Simulation summary

compound & symmetry & system & expt. & functional & result \\
\hline
IrRh & R$\bar{3}$m & - & - & DFT-r2SCAN & V/N 13.9 Å3/atom \\
AgLi$_{2}$Pb & Fm$\bar{3}$m & - & - & anisotropic Eliashberg theory in PBEsol & T$_{c}$ (aniso. Eliashberg) 2.1 K \\
Cd$_{7}$PSr & I4mm & - & - & DFT-r2SCAN & hyperbolic bandwidth 0.00 eV; CIELAB chroma 1; lightness in CIE L*a*b* colour space 84; red–green coordinate a* 0.00; CIE b* -1; minimum plasma energy over polarizations 2.81 eV \\
Li3Pd3InGe5 & Pbam & wavelength: 800, thickness: 10 & - & DFT-r2SCAN & CIE b* 3; CIELAB chroma 3; total solar absorptance of a smooth, flat surface 36 %; visible light transmission (VLT) at 10 nm film thickness 19 %; hyperbolic bandwidth 0.00 eV; variation of reflectance R with polarisation at 800 nm 5 points \\
IrPTi & F$\bar{4}$3m & - & - & DFT-r2SCAN & ε(0) 23.3 \\
Bi2ThB2O8 & R-3m & - & - & DFT-HSE06 & calculated E$_{g}$ 4.44 eV \\
TiAl3-type Ga$_{3}$Nb & - & - & volume 15.65 Å³/atom (293 K, diffraction) & PBEsol, at 300 K with vibrations & PBEsol volume at 300 K including vibrational effects 15.62 Å3/atom \\
AlCa$_{2}$O$_{6}$Sb & P2$_{1}$/c & - & - & DFT-r2SCAN & V/N 11.0 Å3/atom \\
β-LiO$_{2}$Rh & - & - & - & DFT-r2SCAN & heat of formation -1.42 eV atom⁻¹ \\
SbTcZr & Pnma & - & - & DFT-r2SCAN & density 8.77 g/cm³; cohesive energy per atom 5.33 eV atom⁻¹; electronic density of states at the Fermi level N(E$_{F}$) 0.196 per eV per atom \\
BiTeI & F-43m & - & - & r²SCAN+rVV10 & V/N 39.9 Å3/atom \\
BMgPd$_{6}$Sn & F$\bar{4}$3m & - & - & DFT-PBEsol & mean linear thermal expansion coefficient at 300 K (full QHA, PBEsol) 13.2 ppm/K; PBEsol percentage of the other modes' thermal expansion cancelled at 300 K by phonons that stiffen on expansion 0.0 % \\
BaBiHRb$_{2}$ & P4/mmm & - & - & DFT-HSE06 & calculated direct band gap 1.10 eV \\
BaIrSi & P2$_{1}$3 & - & - & DFT-r2SCAN & calculated E$_{g}$ 0.00 eV \\
CSe$_{2}$Ta$_{2}$ & P$\bar{3}$m1 & - & - & DFT-r2SCAN & hyperbolic bandwidth 0.13 eV; CIELAB chroma 10; lightness in CIE L*a*b* colour space 65; red–green coordinate a* 10; CIE b* 2; minimum plasma energy over polarizations 0.70 eV \\
mullite-type Al$_{4}$Bi$_{2}$O$_{9}$ & - & - & density 6.12 g/cm³ & DFT-r2SCAN & density 6.21 g/cm³; formation energy ΔE$_{cp}$ relative to the most competing phases -28 meV atom⁻¹; cohesive energy per atom 5.63 eV atom⁻¹ \\